1. cyclohexasulfur (sulfur), under 8 GPa: HSE06+D3 change in volume -31.44 %
2. Bi6O8S (R-3), at 7.5 GPa: HSE06 theoretical smallest direct gap 2.816 eV
3. triclinic Ge4RuP4 (P1): MS2 (remark: doubtful) mean electron effective mass 0.26 electron masses
4. Ca3SiO (Imma), -2% uniaxial strain along [100]: MS-B86bl theoretical smallest direct gap 0.439 eV [observed: unstrained Ca3SiO (Imma): band gap = 0.87 eV (powder, diffuse reflectance)]
5. trigonal In7GaTe3Se5 (P3m1): LDA (remark: doubtful: the gap is so narrow that the bands may be crossed or inverted) theoretical smallest direct gap 0.133 eV
6. trigonal HfNbS4 (P-3m1): r²SCAN+rVV10 volume 21 Å³ per atom
7. orthorhombic ScSeCl (Pmmn), in the ScSCl lattice: B1WC theoretical band gap 2.1 eV
8. trigonal Al2BN2As (P3m1): MACE-MPA-0 (machine-learned potential) volume 13 Å³ per atom
9. monoclinic Fe2S3 (iron(III) sulfide) (C2/m): r2SCAN theoretical band gap 0.0 eV
10. monoclinic C4Se6 (P21/c), under 4 GPa: rVV10 (remark: doubtful) hole mass (harmonic mean over directions) 0.714 m_e
11. Ca2Co3Au (R-3m): PBEsol formation energy -0.1 eV per atom
12. rhombohedral Mn3GaVSe8 (R3m), +1% biaxial strain in (0001), no Poisson relaxation: HSE06 (remark: doubtful) theoretical band gap 0.0 eV
13. tetragonal Co2B (dicobalt boride) (I4/mcm), under 2.5 GPa: HSE12s (remark: doubtful: the cell isn't fully relaxed) density of states within about 0.2 eV of the Fermi level 0.227 states/eV per atom, spin polarisation near the Fermi level -17.70 %, largest spin moment on one atom 1.998 μB [observed: Co2B (I4/mcm) at ambient pressure: ordered moment = 0.81 μB (single crystal, for Co, magnetometry)]
14. monoclinic NiAgRu6 (P2/m): r2SCAN formation energy 0.3 eV per atom
15. C10H15N3O8 (P1): RS-DDH theoretical smallest direct gap 7.820 eV
16. B19 WIr, sheared by +1.12% between the [001] and [100] axes: PBEsol density of states within about 0.2 eV of the Fermi level 0.611 states/eV per atom, mean Fermi velocity 5.534 10⁵ m/s, energy relative to the unstrained cell 1.076 meV/atom, shear stress 2.094 GPa
17. tetragonal PbNiBiF (P4/nmm), -0.75% axial strain in the [001] direction: HSE06 (remark: doubtful: the k-mesh, or the interpolation on it, may be too coarse) density of states within about 0.2 eV of the Fermi level 0.390 states/eV per atom
18. LaFeSi (P4/nmm): PBEsol volume 19 Å³ per atom
19. Cd6ZrO8 (Fm-3m), at 2 GPa: GW (G0W0@r²SCAN) theoretical smallest direct gap 1.335 eV
20. monoclinic CdI3 (C2), (100) biaxial strain, ε = +1.6%: r²SCAN+rVV10 median energy of the optical transitions 5.321 eV
21. ScInGaCoO6 (R3): r2SCAN (remark: doubtful) mean electron effective mass 2.63 electron masses
22. monoclinic Ag2CuIn2 (C2/m), (010) biaxial strain, ε = +3%: r2SCAN theoretical band gap 0.0 eV
23. trigonal Mg2Hg3ZnS6 (P3m1), under 2 GPa: HSE06 lattice constant a 4.031 Å, lattice constant c 19.75 Å, density 5.427 g/cm³, mean distance to the nearest neighbour 2.443 Å, shortest distance from Hg to its first shell of neighbours 2.517 Å, longest distance from Hg to its first shell of neighbours 2.527 Å
24. Mn2SiSe4 (I-42m): r2SCAN (remark: doubtful: it relaxed to a cell whose proportions differ from the given one's by over 8%) bulk modulus 34 GPa
25. monoclinic C10H10Br2O2 (Cc), under 2 GPa: HSE06+D3 theoretical band gap 2.6 eV
26. cubic Ta7Co (Pm-3): SevenNet-0 (machine-learned potential) formation energy 0.0 eV per atom
27. orthorhombic Ag2In3Bi (Fmm2): r2SCAN density of states within about 0.2 eV of the Fermi level 0.415 states/eV per atom
28. monoclinic Y2Zn2Cu (C2/m): PBEsol+SOC density of states within about 0.2 eV of the Fermi level 0.774 states/eV per atom
29. tetragonal Pb4MgS3Se2 (I4mm): r2SCAN volume 26 Å³ per atom
30. BeZnPb2As4 (I-42m): MACE-MPA-0 (machine-learned potential) (remark: without LO-TO splitting) highest zone-center phonon frequency 479 cm⁻¹
31. rhombohedral Pb3ZnSe2Te2 (R-3m): HSE06 theoretical band gap 0.4 eV
32. orthorhombic TaRh (Pmma): PBEsol+DMFT largest lasting moment of a d shell in the paramagnet 0.065 μB, largest instantaneous moment of a d shell 1.255 μB, mass enhancement of the quasiparticles 1.034